Calculated properties

| compound | symmetry | system | measured | theory | average volume per atom [Å3/atom] |
|---|---|---|---|---|---|
| Heusler SnPd2Ti | - | - | - | HSE06 | 16 |
| AuBa2N | R3m | - | - | mBEEF | 29 |
| TaWMo2S8 | P3m1 | - | - | SCAN+rVV10 | 18 |
| Pb4Sb2O | I4/mmm | - | - | MACE-MPA-0 (machine-learned potential) | 29 |
| gallium monoxide | Imm2 | +0.5% [010] uniaxial strain | - | GFN1-xTB (tight binding) | 17 |
| LiICl2 | P63/mmc | - | - | HSE06 | 28 |
| Ga5N4 | R-3m | - | - | r²SCAN+D3(BJ) | 10 |
| lanthanum tantalate | I41/a | biaxially strained by +1.2% in the (001) plane | unstrained LaTaO4 (Cmc21): volume = 13.61 Å³/atom (diffraction) | SCAN+rVV10 | 14 |
| Li2Ba2SbBi | P-6m2 | - | - | r2SCAN | 33 |
| SrHfO3 | R-3c | - | - | r2SCAN | 14 |
| Cs5H3F2 | C2/m | - | - | LDA | 26 |
| MoTaN | P4/nmm | - | volume = 12.34 Å³/atom (diffraction) | r²SCAN+SOC | 12 |
| In5NAs4 | Imm2 | - | - | r2SCAN | 25 |
| KGaGeSeS3 | P1 | - | - | optB88-vdW | 27 |
| In2Ga3P4Sb | R3m | -0.8% biaxial strain in the (0001) plane | - | HSE06 | 24 |
| Mn2SnS6 | P-3m1 | - | - | r²SCAN+rVV10 | 20 |
| AlGaTe3 | R3c | - | - | r2SCAN | 27 |
| RhNaBr6 | R-3 | - | - | WC | 26 |
| Ni4RhNb | F-43m | - | - | LDA | 12 |
| Li2ClI | I-42d | - | - | r2SCAN | 26 |
| Ga5AlPSb5 | P3m1 | - | - | r2SCAN | 27 |
| Ni2RhTa | I-4m2 | - | - | MACE-MPA-0 (machine-learned potential) | 13 |
| YKSe2 | P-3m1 | - | - | LDA | 27 |
| MgLaCu2 | Fm-3m | +1.2% biaxial strain in the (111) plane | - | PBEsol | 20 |
| In2SbPS6 | Pmn21 | - | - | PBEsol | 23 |
| ZnHg2SSe2 | Imm2 | - | - | HISS+SOC | 25 |
| TaCo3 | Fmmm | - | TaCo3 (Pm-3m): volume = 12.36 Å³/atom (diffraction) | r2SCAN | 12 |
| ZrCoNiSi2 | I-4m2 | - | - | PBEsol | 13 |
| Al6N5P | P31m | biaxially strained by -1.2% in the (0001) plane | - | PBEsol | 12 |
| Zn3CdHg2Se4Te2 | Cm | - | - | r2SCAN | 28 |
| CoCd4 | I4/m | - | - | PET-OMat-S (machine-learned potential) | 20 |
| Ti2HfN2 | C2/m | - | - | r2SCAN | 12 |